Within r²SCAN+rVV10, at 300 K with vibrations, orthorhombic PdSe2 is found to have a vibrationally corrected r²SCAN volume at 300 K of 21.84 Å³ per atom. In experiments on it, the volume is 21.20 Å³/atom (diffraction).
Within r²SCAN+rVV10, at 300 K with vibrations, LiF is found to have a vibrationally corrected r²SCAN volume at 300 K of 8.17 Å³ per atom. In the lab, it shows a volume of 8.17 Å³/atom (diffraction).
Within r²SCAN+rVV10, at 300 K with vibrations, cubic Li2BeF4 (Fd-3m) is found to have a vibrationally corrected r²SCAN volume at 300 K of 8.38 Å³ per atom. Experiment gives Li2BeF4 (R-3) a volume of 10.82 Å³/atom (diffraction).
rhombohedral LiNb4S8 (R3m) was studied in r²SCAN, at 300 K with vibrations, where its vibrationally corrected r²SCAN volume at 300 K equals 19.86 Å³ per atom.
Within r²SCAN+rVV10, at 300 K with vibrations, rhombohedral CuMgScS3 (R3m) is found to have a vibrationally corrected r²SCAN volume at 300 K of 18.27 Å³ per atom.
Within r²SCAN+rVV10, at 300 K with vibrations, trigonal Sr4Zn2Sn3N8 (P-3m1) is found to have a vibrationally corrected r²SCAN volume at 300 K of 14.17 Å³ per atom.
Within r²SCAN+rVV10, at 300 K with vibrations, orthorhombic Sr(OH)2 (Pnma) is found to have a vibrationally corrected r²SCAN volume at 300 K of 11.67 Å³ per atom.